Calculations on Si3Ge6C [R3m] with PET-OMat-S (machine-learned potential) yield an average volume per atom of 20.4 Å^3/atom.
Calculations on Ta3NbW2Ag2 [Pmm2, #25] (at p = 6 GPa) with hybrid DFT (HSE06) yield a density of states within about 0.2 eV of the Fermi energy of 0.681 states/eV per atom.
With DFT (r2SCAN), we obtain for Cr2Ir [Cmcm, #63] (ε_biax = -3% in the (001) plane) a strain energy per atom of 21.54 meV per atom and an average in-plane stress (tensile positive) of -8.312 GPa.
Calculations on SrSi4O9 [C2, #5] with HISS yield a calculated electronic band gap of 7.60 eV.
Calculations on Sb4As2SeS2 [P-1, #2] (chemically ordered, P-1) with DFT-PBEsol yield an average volume per atom of 25.4 Å^3/atom.
Calculations on La2NBi [P4/nmm, #129] with MS0 (remark: doubtful: it includes the strain energy of another functional's geometry) yield a formation energy per atom of -1.37 eV/atom.
With hybrid DFT (HSE06), we obtain for β-dimagnesium silicate a formation energy per atom of -2.93 eV/atom. When Mg2SiO4 (Imma) is measured, the formation enthalpy is -2142 kJ/mol (β, 298 K).
With GFN1-xTB (tight binding), we obtain for niobium(IV) selenide (NbSe2) [Pa-3, #205] a compression modulus of 64 GPa. In the lab, NbSe2 (P63/mmc) shows a bulk modulus of 41 GPa.
Calculations on CaCoNiGa2 [P42/mmc, #131] with DFT (r2SCAN) yield an average volume per atom of 16.4 Å^3/atom.
Calculations on Zr2Ti5C3N4 [R3m] (+1.2% biaxial strain in the (0001) plane) with GFN1-xTB (tight binding) yield an average volume per atom of 10.1 Å^3/atom.
Calculations on Ga4Se3S [P63mc, #186] ([1-100] axis strained by +2.4%, remaining dimensions unchanged) with rev-vdW-DF2 yield an average electron effective mass of 0.11 m_0.
Calculations on CrV2Te4 [C2/m, #12] with MACE-MPA-0 (machine-learned potential) yield an average volume per atom of 23.9 Å^3/atom.
With DFT (LDA), we obtain for CrNi [P4/mmm, #123] (using the CrPt cell parameters) a magnetic moment of 0.00 μB per atom.
With DFT-PBEsol, we obtain for Pb3Ti2O5F4 [I4/mmm, #139] a hole effective mass mh* harmonically averaged over directions of 1.564 m_0.
Calculations on ZnAu2Ga [P63/mmc] (at 5 GPa) with vdW-DF3-opt2 yield an average volume per atom of 16.9 Å^3/atom.
With DFT (LDA), we obtain for Bi2CN2O2 [P63/mmc] a calculated electronic band gap of 1.76 eV.
Calculations on DyZnSi [P-6m2, #187] with HISS yield a magnetic moment of 1.73 μB per atom.
Calculations on Co6PtNi5 [Immm] with MACE-MPA-0 (machine-learned potential) yield a formation energy per atom of -0.01 eV/atom.
With DFT (r2SCAN), we obtain for Ni2Cu4Al [R3m, #160] a formation energy per atom of -0.03 eV/atom.
With DFT-PBEsol, we obtain for LaTeSe2O [P4/nmm, #129] (ε_biax = +1.5% in the (001) plane) (remark: doubtful) a strain energy per atom of 5.417 meV per atom.
Calculations on TaZn2 [Fd-3m, #227] with r2SCAN+rVV10 yield a density of states within about 0.2 eV of the Fermi energy of 0.371 states/eV per atom.
Calculations on RbY2TlSe4 [P-6m2] (-1% biaxial strain in the (11-20) plane) with DFT (r2SCAN) (remark: doubtful) yield an average electron effective mass of 0.72 m_0.
With DFT-PBEsol, we obtain for C24H56BiI9N4 [P-1, #2] (+3% strain applied along the [010] axis) (remark: doubtful) an average electron effective mass of 3.94 m_0.
Calculations on V2GaGe [P63/mmc] with AM05 yield a formation energy per atom of 0.07 eV/atom.
With hybrid DFT (HSE06), we obtain for Ta2WVTe8 [P3m1, #156] (ε_biax = +0.8% in the (0001) plane) a maximum atom-resolved spin moment of 1.513 Bohr magnetons.
Calculations on Zr3PtS8 [P-3m1, #164] with HSE06+D3(BJ) yield a calculated direct gap Eg,dir of 2.021 eV.
With PET-OMat-S (machine-learned potential), we obtain for MoP [P63/mmc] a G_Hill of 130.0 GPa, an isotropic Young's modulus in the Voigt–Reuss–Hill (VRH) scheme of 319.3 GPa, a polycrystalline Poisson's ratio ν (Hill average) of 0.228, a longitudinal sound speed in the polycrystalline material of 7.131 km s⁻¹, a S-wave velocity of the polycrystalline material of 4.233 km s⁻¹ and a Debye temperature derived from elastic moduli of 572.0 K. As measured, MoP (hexagonal WC-type, P-6m2) has a Debye temperature of 573 K (single crystal, calorimetric, specific heat).
With r2SCANh, we obtain for BaScCuS3 [Cmcm, #63] a calculated direct gap Eg,dir of 1.904 eV. Experiment gives BaScCuS3 (Cmcm) a band gap of 2.06 eV (powder, diffuse reflection spectroscopy).
Calculations on RbMnS2 [I-4m2, #119] with hybrid DFT (HSE06) (remark: not the ground state) yield a calculated electronic band gap of 0.00 eV.
Calculations on Cr2Se2ClI [Pmm2, #25] (+3% (001) biaxial strain, out-of-plane dimension fixed) with GW (G0W0 from r2SCAN) yield a calculated electronic band gap of 1.47 eV.
Calculations on Ag5NiSn2 [R3m, #160] with DFT (LDA) yield a density of states within about 0.2 eV of the Fermi energy of 0.366 states/eV per atom.
With DFT (r2SCAN), we obtain for cubic Laves phase ZrMo2 a lowest zone-center optical phonon frequency (negative if imaginary) of 170.9 1/cm.